DFT results

Formula	Space group	System	Functional	Remark	Result	measured
elpasolite Cs<sub>2</sub>LiYCl<sub>6</sub>	Fm-3m	uniaxially strained by -1.6% along [001]	PET-OMat-S (machine-learned potential)	-	volume 29.8 Å³/atom	unstrained Cs2LiYCl6 (Fm-3m): volume = 28.82 Å³/atom (diffraction)
rhombohedral LaAlO<sub>3</sub>	R-3c	-	DFT (PBE)	-	calculated smallest direct gap 4.072 eV	band gap = 5.6 eV (single crystal, optical measurement)
cesium sodium gallium fluoride (Cs<sub>2</sub>NaGaF<sub>6</sub>)	Fm-3m	-	DFT (PBE)	-	volume 17.4 Å³/atom	-
ordered TiSi<sub>0.5</sub>Ge<sub>0.5</sub>	C2/m	-	PET-OMAD-S (machine-learned potential)	-	lowest optical phonon at the zone centre (negative if imaginary) 50.37 cm⁻¹	-
ordered Ti<sub>0.5</sub>Zr<sub>0.5</sub>N	P4/mmm	at p = 2 GPa	PET-MAD-S 1.6 (machine-learned potential)	without LO-TO splitting	top optical phonon 549 cm-1	-
indium phosphide (InP)	-	-	PBE0	-	calculated smallest direct gap 1.988 eV	band gap = 1.34 eV (zincblende, 298 K, direct)
BN	P-6m2	-	rev-vdW-DF2	-	shear modulus (Hill average) 96.32 GPa; Young's modulus (Hill average) 235.1 GPa; elastic constant C11 889.1 GPa; elastic constant C12 201.2 GPa; elastic constant C13 -0.58 GPa	BN (cubic, F-43m): shear modulus = 405 GPa (polycrystal, 298 K); BN (phase not stated): Young's modulus = 83 GPa (ceramic, hot pressed, about 5% porosity)
Fe3CoPt3Ni5	Pmm2	-2.25% biaxial strain in the (001) plane	SevenNet-l3i5 (machine-learned potential)	-	energy relative to the unstrained cell 9.843 meV/atom; mean in-plane stress, positive in tension -5.943 GPa	-
strontium gold silicide (SrAuSi<sub>3</sub>)	I4mm	+2.25% isotropic strain within the (001) plane	revPBE+D3(BJ)	doubtful	energy relative to the unstrained cell 8.502 meV/atom	-
intermetallic Mo<sub>5</sub>Co<sub>3</sub>Pt<sub>2</sub>	P4/mmm	-	DFT (PBEsol)	doubtful: it includes the strain energy of another functional's geometry	energy of formation -0.12 eV/atom	-
cubic perovskite BaTiO<sub>3</sub>	-	-	rigid-ion Morse (force field)	-	volume 12.8 Å³/atom	volume = 12.86 Å³/atom (diffraction)
lanthanum scandium indium nitride (LaSc<sub>4</sub>InN<sub>6</sub>)	C2/m	-	r2SCAN meta-GGA	-	mean electron mass 0.46 m_e	-